DFT results

compound & space group & system & functional & remark & calculated band gap [eV] & measured \\
\hline
trigonal germanium nitride & P31c, no. 159 & - & LDA & - & 2.25 & - \\
hexagonal NbTaCN & P6$_3$mc, no. 186 & - & PBE & - & 0.00 & - \\
orthorhombic Ti$_3$NbSi$_4$ & Pmmm, no. 47 & - & PBE & - & 0.00 & - \\
monoclinic MoW$_2$Nb & P2/m, no. 10 & - & AM05 & - & 0.00 & - \\
cubic platinum monogermanide & F$\bar{4}$3m, no. 216 & at 4 GPa & PBE & - & 0.00 & PtGe (phase not stated) at ambient pressure: band gap 0 eV (a metal, no gap) \\
tetragonal SnHfPb$_2$O$_6$ & I4mm, no. 107 & - & r2SCAN & - & 2.89 & - \\
hexagonal MoWSe$_2$Te$_2$ & P$\bar{6}$m2, no. 187 & - & PBE+D3(BJ) & - & 0.54 & - \\
tetragonal SnHfSi$_2$O$_8$ & I$\bar{4}$m2, no. 119 & -1.5% uniaxial strain along [001] & HSE06@PBE & - & 4.85 & - \\
Ga2PAs & P3m1 & - & GW (G₀W₀@LDA) & - & 1.26 & GaP0.5As0.5 (alloy, F-43m): band gap 2.05 eV \\
rhombohedral HfCdP$_2$ & R3m, no. 160 & at 1 GPa & HSE06@PBE & - & 1.28 & - \\
tetragonal InScSe$_3$ & I$\bar{4}$m2, no. 119 & +1.5% biaxial strain in the (001) plane & PBE & doubtful: the gap is so narrow that the bands may be crossed or inverted & 0.09 & - \\
cadmium iodide & - & ultrathin sheet, +3% biaxial strain in its plane & HSE06@PBE & - & 3.50 & - \\
rhombohedral ReK$_2$Cl$_3$Br$_3$ & R3m, no. 160 & - & PBE & - & 1.02 & - \\
trigonal CuCoBa$_2$O$_6$ & P$\bar{3}$m1, no. 164 & -4.5% uniaxial strain along [0001], other dimensions held & PBEsol & - & 0.00 & - \\
HfZrSi2O8 & I-4 & -2% uniaxial strain along [001] & HSE06 & - & 6.22 & - \\
trigonal ZnCdSSe & P3m1, no. 156 & - & GW (G₀W₀@PBE) & - & 1.38 & Cd0.5Zn0.5S0.5Se0.5 (wurtzite, P63mc): band gap 2.43 eV (film, 300 K, optical transmission) \\